First-principles data

Measurements on Ta4AlC3 (P63/mmc) find a highest zone-centre phonon of 685 cm⁻¹ (α, highest Raman-active mode, E1g, Raman spectroscopy). Within HSE06+D3, Ta4AlC3 [P63/mmc] (remark: without LO-TO splitting) is found to have a highest Γ-point phonon frequency of 763 1/cm.
In the lab, EuZnGeS4 (orthorhombic, Fdd2) shows a band gap of 2.26 eV (single crystal). EuZnGeS4 [Fddd] was studied in HSE06+D3, where its theoretical smallest valence-to-conduction band separation at the same k-point equals 0.95 eV.
Within r²SCAN+U with independent particles and HSE06's gap, at long wavelengths, T′-Nd2CuO4 [I4/mmm] (on the r2SCAN+U structure) is found to have a refractive index of 2.16 and a birefringence Δn of 0.277.
In experiments on NaNbO3 (Pbcm), the smallest direct gap is 4.45 eV (295 K, spectroscopic ellipsometry). Within AM05, antiferroelectric orthorhombic sodium niobate [Pbcm] is found to have a theoretical smallest valence-to-conduction band separation at the same k-point of 2.35 eV.
As measured, LiCl (Fm-3m) has a volume of 17.00 Å³/atom (diffraction). Within PET-MAD (a learned potential that was trained on r²SCAN), at its own relaxed structure and not DFT's, rock-salt lithium chloride is found to have a volume per atom of 16.8 Å³/atom.
catangasite (CTGS) was studied in GGA-PBEsol, where its heat of formation equals -2.72 eV/atom.
Within rVV10, skutterudite CeRu4P12 is found to have a volume per atom of 16.1 Å³/atom.
Within r²SCAN, EuB6 (europium hexaboride) [Pm-3m] is found to have a spin moment of europium of 6.72 μ_B.